Formula & Space group & System & Method & Remark & Result & experiment \\
\hline
A-type La2O3 & - & +1.5% (0001) biaxial strain & PBEsol & - & length of lattice vector a 3.963 Å; c 5.918 Å; mass density 6.721 g/cm³; average nearest-neighbor distance 2.440 Å; shortest La nearest-neighbour distance 2.373 Å; longest center-to-vertex distance in the La coordination polyhedron 2.707 Å & unstrained La2O3 (P-3m1): a = 3.938 Å; unstrained La2O3 (hexagonal, P-3m1): density = 6.51 g/cm³ (X-ray) \\
YGaAl2N4 & P-42m & - & PET-OMat-S (machine-learned potential) & - & elastic stiffness c44 67.15 GPa; Poisson's ratio (Hill) 0.332; isotropic aggregate VP 7.271 km s⁻¹; polycrystalline shear wave velocity 3.648 km s⁻¹; Debye temperature from elastic wave velocities 521.9 K & - \\
WSnTe4 & P3m1 & at a pressure of 4.5 GPa & rev-vdW-DF2 & - & cell volume per atom 25.6 Å³ per atom & - \\
Ti3W2Al11 & P4mm & - & PET-MAD-S 1.6 (machine-learned potential) & - & elastic stiffness c44 88.77 GPa; Poisson's ratio (Hill) 0.290 & - \\
trigonal Te & P3221 & - & r2SCAN+D3(BJ) & without LO-TO splitting & maximum zone-center phonon frequency (no LO-TO splitting) 138 cm-1 & highest zone-centre phonon = 142 cm⁻¹ (crystalline tellurium, Raman scattering) \\
MoW2Te6 & - & two-dimensional crystal & PBEsol & without LO-TO splitting & maximum zone-center phonon frequency (no LO-TO splitting) 284 cm-1 & - \\
LiAuS & Fddd & - & MACE-MPA-0 (machine-learned potential) & - & cell volume per atom 19.7 Å³ per atom & volume = 18.69 Å³/atom (153 K, diffraction) \\
InY2AlN4 & P3m1 & - & PET-OMat-S (machine-learned potential) & - & elastic stiffness c44 30.80 GPa & - \\
GaAlSb2 & P3m1 & - & PBE & - & formation energy per atom -0.16 eV per atom & - \\
Fe4SeTe3 & P4mm & uniaxial strain ∥ [100]: -4.5%, transverse dimensions constant & PBE+D3(BJ) & - & average nearest-neighbor distance 2.468 Å; shortest Fe nearest-neighbour distance 2.370 Å; longest center-to-vertex distance in the Fe coordination polyhedron 2.572 Å & - \\
AuAl5S8 & F-43m & - & PBE & - & reciprocal of the direction-averaged inverse hole effective mass 0.946 m_0; isotropic shear modulus μ (Hill approximation) 33.86 GPa; Hill Young's modulus EH 89.93 GPa; elastic stiffness c11 112.9 GPa; elastic stiffness c12 74.32 GPa & - \\
Ti & Fm-3m & - & PBEsol & - & incompressibility 114 GPa & Ti (hcp, P63/mmc): bulk modulus = 110 GPa \\
CsBr & P6_3/mmc & - & WC & - & cell volume per atom 56.6 Å³ per atom & - \\
MgZnO2 & Ima2 & - & PBEsol & - & length of lattice vector a 6.445 Å; lattice parameter b 6.426 Å; c 9.159 Å; mass density 4.261 g/cm³; average nearest-neighbor distance 1.969 Å; shortest O nearest-neighbour distance 1.960 Å & - \\
InBSH4 & F-43m & - & PBE & - & cell volume per atom 10.4 Å³ per atom & - \\
Cd3BiPAs2 & P-6m2 & - & PBE & - & cell volume per atom 31.4 Å³ per atom & - \\
Cd4SeTe3 & Cm & - & LDA & - & cell volume per atom 32.0 Å³ per atom & - \\
AlGa3N4 & Cc & - & PBEsol & - & cell volume per atom 11.1 Å³ per atom & - \\
TiSnS2Se2 & P2/m & - & optB88-vdW & - & calculated band gap Eg 0.00 eV & - \\
W2Mo2Se7Te & P3m1 & +2% (0001) biaxial strain & SevenNet-0+D3(BJ) (machine-learned potential) & - & elastic strain energy 10.55 meV/atom; mean biaxial stress (tension positive) 3.967 GPa & - \\
Heusler VCo2Sn & - & - & PBE & - & cell volume per atom 13.6 Å³ per atom & volume = 13.37 Å³/atom (diffraction) \\
In2NSb & P-4m2 & - & LDA & - & mass density 6.611 g/cm³; average nearest-neighbor distance 2.411 Å; length of lattice vector a 4.014 Å; c 11.39 Å; mean bond length between the N site and its 4 nearest neighbours 2.229 Å & - \\
Nb5P6 & P6_3/mcm & - & PBEsol & - & formation energy per atom -0.75 eV per atom & - \\
Sn4Ge4Te9S3 & P1 & [100] axis strained uniaxially by -4.5% & rVV10 & - & longest center-to-vertex distance in the S coordination polyhedron 2.289 Å; mean lateral strain ε_lat 1.661 % & - \\
Cu & Fm-3m & - & r²SCAN & - & cell volume per atom 11.5 Å³ per atom & volume = 11.81 Å³/atom (diffraction) \\
ScFeS3 & Pm-3m & - & SevenNet-0 (machine-learned potential) & - & frequency of the lowest Γ-point optical mode (negative values denote imaginary frequencies) -170.3 cm-1 & - \\
CdZnSSe & Pmm2 & at a pressure of 0.5 GPa & PBEsol & - & calculated band gap Eg 0.92 eV & Cd0.5Zn0.5S0.5Se0.5 (wurtzite, P63mc): band gap = 2.43 eV (film, 300 K, optical transmission) \\
CdHgS2 & Cm & [100] axis strained uniaxially by -1% & PBEsol & - & elastic strain energy 0.411 meV/atom; uniaxial normal stress (compression negative) -0.471 GPa & - \\
BaAl2ZrO6 & R32 & - & SevenNet-l3i5+D3(BJ) (machine-learned potential) & - & cell volume per atom 10.9 Å³ per atom & - \\
InAl5As6 & P3m1 & - & GW (G₀W₀@PBE) & - & calculated band gap Eg 1.49 eV & - \\
SrPbTi2O6 & P4mm & - & PBE & - & formation energy per atom -2.74 eV per atom & - \\
SnZnS2 & P-6m2 & - & rVV10 & - & conduction-band effective mass 0.70 m_0 & - \\